Compound	Symmetry	Case	Functional	Remark	Result	expt.
PuPt	Cmcm	-	DFT (r2SCAN)	the magnetic order is undecided	magnetic moment per atom 0.0 Bohr magnetons per atom	saturation moment per atom = 0.11 μB (magnetisation)
Ca8Pt7SiF48	R-3	-	r2SCAN0	-	ρ 4.65 g/cm³; energy above the lowest-energy combination of other phases 1 meV/atom	-
Ti3Nb2Mo	P2_1/m	-	DFT (r2SCAN)	-	heat of formation 0.0 eV atom⁻¹	-
Sr2Cd3Ga	Cm	-	DFT (r2SCAN)	-	magnetic moment per atom 0.0 Bohr magnetons per atom	-
Ba3In3Al2(010) slab	Cmcm	-	DFT (r2SCAN)	-	molecular NH3 adsorption energy (DFT, r2SCAN) -0.58 eV	-
Ti3TaC	C2/m	-	DFT (r2SCAN)	-	magnetic moment per atom 0.0 Bohr magnetons per atom	-
Hf3Si(120) slab	P4_2/n	-	r2SCAN+rVV10	-	E_surf 2.3 J/m²	-
Ag2CdSiSeS3	Pmn2_1	-	DFT (r2SCAN)	-	bulk modulus K 57 GPa	-
Mg2SnGeN4	Pmn2_1	interstitial Ni atom	the study of a defect (r2SCAN, against HSE06's band edges)	-	ΔHf of the defect at EF = E_VBM + Eg/2 in its most favorable growth limit 3.42 eV; midgap interstitial formation energy E_form relative to the elemental phase 3.00 eV	-
alpha-AgVO3	C2/c	-	r2SCAN+U	-	mean atomic volume 14 Å³ per atom	volume = 14.08 Å³/atom (diffraction)
Sc2GaC	P6_3/mmc	-	DFT (r2SCAN)	-	bulk modulus K 94 GPa	-
BaPdIn	Pbcm	-	DFT (r2SCAN)	-	calculated band gap 0.0 eV	-
Hf2Ni3Al5	Fm-3m	-	DFT (r2SCAN)	-	bulk modulus K 143 GPa	-
kesterite Cu2BeSnSe4(110) slab	-	-	DFT (r2SCAN)	may be polar	E_surf 0.5 J/m²	-
Cu3SbS4	Pmn21	-	r2SCAN+rVV10	-	mean atomic volume 19 Å³ per atom	Cu3SbS4 (I-42m): volume = 19.55 Å³/atom (diffraction)
NiTi2O5	Cmcm	-	r2SCAN+U	-	largest atom-resolved magnetic moment 1.68 Bohr magnetons; saturation magnetic polarisation Js 0.00 T; min(E_non-FM) − EFM -2 meV per magnetic atom	-
Lu15AlO16Se8(40-3) slab	Cm	-	DFT (r2SCAN)	-	E_surf 0.7 J/m²	-
CuSbS2	Pnma	neutral vacancy on the S sublattice, S-rich regime	DFT (r2SCAN)	-	ΔEf 1.7 eV	-
Cu2InAlSe4	I-4	-	r2SCAN+rVV10	-	ρ 5.34 g/cm³; energy above the lowest-energy combination of other phases 4 meV/atom; E_coh 3.81 eV atom⁻¹	-
ZnInGaO4(010) slab	P2_1/m	-	r2SCAN+rVV10	-	ionization energy (IE) calculated with a semilocal XC functional 5.79 eV; χ (semilocal DFT) 4.21 eV	-
ZrSi2	Cmcm	face: (0 1 0)	a learned potential, on slabs that it relaxed and DFT didn't	-	average surface energy of the equilibrium crystal shape from slabs relaxed with a machine-learned potential rather than DFT 1.90 J/m²; surface area share of the dominant form in the equilibrium morphology (slabs relaxed by ML potential, not DFT) 17 %; Wulff shape flatness (MLIP-relaxed slabs, no DFT relaxation) 1.11; Wulff shape elongation (MLIP-relaxed slabs, no DFT relaxation) 1.03; equilibrium morphology sphericity (slabs optimised by ML potential, not by DFT) 0.97; {010} contribution to the surface area of the equilibrium crystal shape (ECS), from slabs optimized with an ML potential rather than DFT 5 %	-
Ba7NiTa16O48	C2	non-spin-polarized	B3LYP	-	heat of formation -3.2 eV atom⁻¹	-
Ba3In2O5F2	I4/mmm	-	hybrid DFT (HSE06)	-	calculated direct band gap 4.30 eV	-
W7Mo(01-11) slab	R-3m	-	DFT-PBEsol	-	E_surf 3.9 J/m²	-
K3AuSe2	R-3c	-	DD-r2SCANH with spin-orbit coupling	-	lowest direct band-to-band transition energy minus band gap in DD-r2SCANH 0.11 eV	-
Ba2PbO4	Pbam	-	DD-r2SCANH with spin-orbit coupling	-	calculated band gap 3.3 eV	Ba2PbO4 (I4/mmm): band gap = 1.45 eV (powder, diffuse reflectance)
Ca8La(100) slab	I4/mmm	-	DFT (r2SCAN)	-	E_surf 0.6 J/m²	-
Ir2Pd	P-3m1	(01-11) surface	DFT (r2SCAN)	-	E_surf 2.1 J/m²	-
LaNbO4	I4_1/a	-	hybrid DFT (HSE06)	-	magnetic moment per atom 0.0 Bohr magnetons per atom	-
Cu2InAlSe3S	P1	-	hybrid DFT (HSE06)	-	heat of formation -0.7 eV atom⁻¹	-
α-BiNbO4	-	interstitial Be atom	the study of a defect (r2SCAN, against HSE06's band edges)	-	ΔHf of the defect at EF = E_VBM + Eg/2 in its most favorable growth limit 0.01 eV; midgap interstitial formation energy E_form relative to the elemental phase -3.47 eV	-
RuIr3O8	Immm	-	DFT (r2SCAN)	-	G 108 GPa; elastic modulus (E) 287 GPa	-